First-principles data

* Y4AuN3 (R-3m, #166): PBEsol ΔE_f -1.52 eV/atom
* Zr2Si (I4/mcm): linear response in r2SCAN electron-phonon coupling strength from r²SCAN with any correction for spin-orbit interaction 0.23
* KSr3Ti2Ta2O12 (R-3m, #166): r2SCAN spin polarization of the current (negative for minority spin) 0.00 %, ω_p,min over all directions 0.65 eV, largest plasma energy ħω_p along any direction 2.21 eV, electron mean free path–resistivity product λρ_0 53.8 10⁻¹⁶ Ω m², ρ_0λ along the optimal transport axis 38.0 10⁻¹⁶ Ω m², resistivity times electron mean free path along the axis where the product is largest 323.0 10⁻¹⁶ Ω m²
* (21-30) wurtzite SiC surface: r2SCAN+rVV10 surface energy γ 3.07 J/m2; vs expt.: SiC (phase not stated): mean surface energy = 2.8 J/m² (ceramic)
* TmOBr (R-3m, #166): HSE06 (remark: 4f levels left out) theoretical E_g (direct) 5.22 eV
* SnCl3 (R-3c): r2SCAN+rVV10 spin polarization of the current (negative for minority spin) 0.00 %, Fermi velocity (RMS average) 3.69 10⁵ m/s, ω_p,min over all directions 2.12 eV, electron mean free path–resistivity product λρ_0 37.7 10⁻¹⁶ Ω m², ρ_0λ along the optimal transport axis 31.2 10⁻¹⁶ Ω m², resistivity times electron mean free path along the axis where the product is largest 42.1 10⁻¹⁶ Ω m²
* ScAlO3 (C2/m, #12): HSE06 N_v*K* (electrons, HSE06) 1.6, HSE06 conduction-band effective mass in the light-mass direction 0.81 m_0, HSE06 conduction-band effective mass in the heavy-mass direction 8.71 m_0, minimum vertical separation between the two lowest conduction bands near the CBM (HSE06) 0.27 eV, assured N_v*K* for electrons (HSE06) 1.6, assured electron DOS mass m_de calculated with the HSE06 hybrid functional 1.82 m_0
* Cu2MgZrO4 (P2/m, #10): r2SCAN net magnetization 0.00 μ_B/atom
* ZnCl2 (P-3m1, #164): HSE06+D3 average volume per atom 20.7 Å³/atom; vs expt.: ZnCl2 (P21/c): volume = 25.33 Å³/atom (diffraction)
* RbCu2PSe4 (P3121, #152): r2SCAN ΔE_f -0.44 eV/atom
* NaSr2SbO (P4/mmm, #123), carriers: both: HSE06 HSE06 conduction-band effective mass in the light-mass direction 0.13 m_0, HSE06 conduction-band effective mass in the heavy-mass direction 0.31 m_0, assured electron DOS mass m_de calculated with the HSE06 hybrid functional 0.21 m_0, N_v*K* (electrons, HSE06) 1, assured N_v*K* for electrons (HSE06) 1, minimum vertical separation between the two lowest conduction bands near the CBM (HSE06) 1.41 eV
* LiHg2GaS4 (I-42m, #121): HSE06+D3 theoretical E_g (direct) 2.09 eV, theoretical band gap with SOC 2.08 eV, volumetric mass density 5.75 g cm⁻³, energy above the convex hull of competing phases 8 meV/atom